First-principles data

delafossite ScCuO2 (space group R-3m) ((11-20)-plane biaxial strain: +0.5%) was studied in HSE06, where its lowest zone-center optical phonon frequency (negative if imaginary) equals 139.8 cm-1.
Pd3Au (space group I4/mmm) (pressurized to 2 GPa) was studied in EAM (force field), where its lowest zone-center optical phonon frequency (negative if imaginary) equals 116.7 cm-1.
Sr2CoAuP (space group P4/mmm) was studied in r²SCAN-L, where its theoretical band gap Eg equals 0.00 eV.
Within r²SCAN, Nb2Mo (space group Cmcm) (remark: without LO-TO splitting) is found to have a top zone-centre optical mode of 253 cm-1.
HgCd2SSe2 (space group P3m1) was studied in r²SCAN, where its ρ_calc equals 6.109 g/cm^3, its mean nearest-neighbor separation equals 2.607 Å, its lattice parameter a equals 4.289 Å, its lattice parameter c equals 10.50 Å and its average distance from the Cd site to its 4 nearest neighbors equals 2.611 Å.
Within HSE06, CdPtNiPb (space group F-43m) is found to have a density of states N(E) averaged over approximately EF ± 0.2 eV of 0.364 states/eV per atom and a mean magnitude of the group velocity on the Fermi surface of 8.247 10⁵ m/s.
CdSc2ZrO (space group P4/mmm) was studied in mBEEF, where its V/N equals 17.7 A^3/atom.
BaAg5 (space group F-43m) was studied in HSE06, where its density of states N(E) averaged over approximately EF ± 0.2 eV equals 0.605 states/eV per atom.
LiAg4H5 (space group I4/m) was studied in HSE06, where its V/N equals 11.1 A^3/atom.
When unstrained YVO4 (I41/amd) is measured, the volume is 13.28 Å³/atom (diffraction). wakefieldite (YVO4) (ε_[001] = +0.5%, uniaxial) was studied in r²SCAN, where its V/N equals 13.4 A^3/atom.
Experimentally, SiC (6H, P63mc) at ambient pressure has a band gap of 3.03 eV. SiC (space group Pnnm) (at 6 GPa) was studied in GFN1-xTB (tight binding), where its theoretical band gap Eg equals 0.79 eV.
Within r²SCANh, AlTe (space group R3m) (pressurized to 2 GPa) is found to have a theoretical lowest direct band-gap energy E_dir of 2.752 eV.
H5NBr2 (space group Imm2) (at 4 GPa) was studied in r²SCAN+D3(BJ), where its theoretical lowest direct band-gap energy E_dir equals 5.472 eV.
Mg3Zn3S2Te3Se (space group Cm) (ε_[010] = -2%, uniaxial) was studied in LDA, where its theoretical lowest direct band-gap energy E_dir equals 1.348 eV.
Within HSE06, Cr2CSn (space group P6_3/mmc) (remark: doubtful) is found to have a bulk modulus B0 of 119 GPa.
Within PET-OMat-S (machine-learned potential), Cu2ZnSnSeTe3 (space group Cm) is found to have an isotropic shear modulus μ (Hill approximation) of 20.58 GPa, a polycrystalline Young's modulus (Hill) of 54.01 GPa, a VRH Poisson's ratio of 0.312, an aggregate compressional wave velocity VP of 3.626 km s⁻¹, a transverse sound velocity vt of the polycrystalline aggregate of 1.895 km s⁻¹ and a Debye temperature ΘD from the average sound velocity of 207.9 K.
Within r²SCAN+D3(BJ), Ta2O5 (space group Pmmn) (remark: without LO-TO splitting) is found to have a top zone-centre optical mode of 1014 cm-1.
Zr2ZnGa3 (space group R-3m) was studied in PET-MAD-S 1.6 (machine-learned potential), where its V/N equals 16.7 A^3/atom.
Zr4Au3In (space group P4/mmm) was studied in optB88-vdW, where its density of states N(E) averaged over approximately EF ± 0.2 eV equals 1.016 states/eV per atom.
Within PBEsol, Zr6AlO (space group R-3) (remark: without LO-TO splitting) is found to have a top zone-centre optical mode of 461 cm-1.
In4AsSb3 (space group Pmm2) ((001)-plane biaxial strain: -1%) was studied in PET-OMat-S (machine-learned potential) (remark: without LO-TO splitting), where its top zone-centre optical mode equals 192 cm-1.
Ta3Mo2 (space group R-3m) was studied in PBEsol, where its bulk modulus B0 equals 238 GPa.
Within r²SCAN, HfVCN (space group P-6m2) is found to have a mean nearest-neighbor separation of 2.137 Å, a lattice parameter a of 3.028 Å, a lattice parameter c of 10.41 Å and an average distance from the V site to its 6 nearest neighbors of 2.110 Å.
K3ClBr2 (space group P-3m1) (at 2 GPa) was studied in PBEsol, where its static dielectric constant ε0 equals 4.6.